DFT results

At the r2SCAN level, RhPd2 [P-3m1] shows a lattice constant a of 2.741 Å and a lattice constant c of 6.684 Å.
At the PBE+D3(BJ) level, Hf$_2$TiSnS$_4$Se$_4$ [Cm, #8] shows a volume of 22.7 Å³ per atom.
According to PBE, the ZrPtSn (1 1 0) surface [F$\bar{4}$3m, #216] (13.6 Å film) has a work function of 4.10 eV.
According to r2SCAN, a neutral missing aluminum atom (v$_{\mathrm{Al}}$) in ordered MgAl$_{0.5}$In$_{0.5}$ [P2/m, #10] (32-atom cell, from the pure elements) has a defect formation energy of 0.39 eV.
According to r2SCAN, a 2D slab of 1T-hafnium diselenide [P$\bar{3}$m1, #164] (2 layers) has an ionization potential of 5.79 eV.
At the LDA level, a neutral cobalt-on-nickel antisite defect (Co$_{\mathrm{Ni}}$) in Fe$_3$Co$_2$Ni [P4/mmm, #123] (24-atom cell) shows a density of states within about 0.4 eV of the Fermi level of 1.166 states/eV per atom, a spin polarisation near the Fermi level of -55.84 %, a net spin moment of the cell of 47.89 μB and a largest spin moment on one atom of 2.561 μB.
According to PBE, a zirconium atom occupying a niobium lattice site (Zr$_{\mathrm{Nb}}$) in Li$_2$TaNbO$_6$ [R3, #146] (1 in 4) has a substitution energy of 0.87 eV.
At the r2SCAN level, the B1 barium selenide (0 0 1) surface (6.7 Å film) shows an electron affinity of 1.81 eV. Experimentally, BaSe (cubic, Fm-3m) has an electron affinity of 0.95 eV (298 K).
According to PET-MAD-S 1.6 (machine-learned potential), a neutral silicon interstitial (Si$_{\mathrm{i}}$) in ordered Si$_{0.5}$Ge$_{0.5}$ [Cm, #8] (36-atom cell, Ge-rich) has a defect formation energy of 4.03 eV.
At the PBEsol level, Ti$_2$Mo$_2$CN [Imm2, #44] shows a volume of 12.2 Å³ per atom.
According to PBEsol, Li$_2$PdAl [F$\bar{4}$3m, #216] has a lattice constant a of 6.035 Å. In experiments on it, a = 6.033 Å (diffraction).
According to r2SCAN, CoNiAl$_2$ [P4/mmm, #123] has a density of states within about 0.2 eV of the Fermi level of 0.525 states/eV per atom and a mean Fermi velocity of 3.958 10⁵ m/s.
According to PET-MAD-S 1.6 (machine-learned potential), SrTa$_3$C$_6$ [R3m, #160] has a shear modulus (Hill average) of 37.90 GPa, a Young's modulus (Hill average) of 106.0 GPa, an elastic constant C11 of 292.6 GPa, an elastic constant C12 of 149.8 GPa, an elastic constant C13 of 126.1 GPa and an elastic constant C33 of 214.3 GPa.
At the rSCAN level, Hf2ZrTi3N6 [P2/m] (remark: doubtful: it includes the strain energy of another functional's geometry) shows an energy of formation of -1.96 eV per atom.
According to LDA, LaYBi$_2$Se$_4$ [P4/mmm, #123] has a volume of 26.5 Å³ per atom.
According to PBE, the FeNi$_3$ZnAl$_3$ (1 1 0) surface [P4mm, #99] (8.3 Å film) has a mean distance to the nearest neighbour of 2.461 Å, a distance between the film's outermost nuclei of 6.496 Å and a shortest distance between two atoms of 2.386 Å.
According to PBEsol, C15 ScAl$_2$ has a lattice constant a of 7.530 Å. In experiments on ScAl2 (Fd-3m), a = 7.58 Å (powder XRD).
According to PBE+D3(BJ), a 2D slab of GeSSe [P3m1, #156] (2 layers) has a work function of 5.88 eV.
At the HSE06 level, the Pb$_3$S$_2$Se (11$\bar{2}$0) surface [P$\bar{3}$m1, #164] (4.3 Å film) shows a computed smallest direct gap of 2.532 eV.
According to PBE, an antimony atom occupying a germanium lattice site (Sb$_{\mathrm{Ge}}$) (3-fold site) in GeSiCSn [R3m, #160] (1 in 8) has a substitution energy of 0.56 eV.
At the r2SCAN level, the zinc-blende ZnO (1 1 0) surface (11.3 Å film) shows a surface energy of 1.16 J/m².
At the r2SCAN level, Sc9B3InSn2 [P-3m1] shows a density of states within about 0.4 eV of the Fermi level of 0.368 states/eV per atom and an energy of mixing from Sc3BIn and Sc3BSn in the Pm-3m structure of -7.021 meV/atom.
According to HSE06, a 2D slab of platinum(IV) sulfide (PtS$_2$) [P$\bar{3}$m1, #164] (1 layer) has an ionization potential of 7.04 eV.
At the r2SCAN level, the (11-20) surface of PtNiAl3 [P3m1] (4.1 Å film) shows a surface energy of 1.71 J/m².